| Crystal | Symmetry | Case | Functional | V/N [Å³ per atom] | observed |
|---|---|---|---|---|---|
| W$_3$HfNaSi$_8$N$_{16}$ | P$\bar{6}$m2, hexagonal | - | r2SCAN | 11.5 | - |
| HoGaO3 | Pnma | - | r2SCAN | 10.8 | - |
| Bi$_2$Sn$_{12}$CdPtIr$_{11}$Ni | P3m1, trigonal | - | r2SCAN | 20.2 | - |
| filled skutterudite Fe$_4$LaSb$_{12}$ | - | - | r2SCAN | 22.7 | - |
| CuAsSe$_2$ | Pca2$_1$, orthorhombic | - | r2SCAN+rVV10 | 24.6 | - |
| praseodymium orthoaluminate | I4/mcm, tetragonal | - | r2SCAN | 10.7 | PrAlO3 (R-3c): volume = 10.78 Å³/atom (diffraction) |
| Fe$_2$Zr$_3$Ge$_2$Si | Cmcm, orthorhombic | - | r2SCAN | 16.7 | - |
| Ca3AgAlAs2Se2 | P2/m | - | HSE06 | 23.8 | - |
| Y$_4$CaSb$_4$Te | I4/m, tetragonal | - | r2SCAN | 30.4 | - |
| Al$_2$CoMn | I4/mmm, tetragonal | - | r2SCAN | 12.5 | - |
| Ir$_{15}$Ti | Im$\bar{3}$m, cubic | spin-unpolarized | r2SCAN | 14.2 | - |
| Mg$_{26}$O$_{25}$ | Pmmm, orthorhombic | - | PBEsol | 11.2 | - |
| ThPa3NbV4Si3O28 | P1 | - | r2SCAN+U | 19.1 | - |
| WO3 | Fd-3m | - | r2SCAN | 16.8 | WO3 (P21/c): volume = 13.24 Å³/atom (diffraction) |
| Na$_{11}$Sb$_3$S$_{16}$ | P1, triclinic | - | r2SCAN | 25.2 | - |
| LaRbSiO$_4$ | Pnma, orthorhombic | - | r2SCAN | 14.4 | - |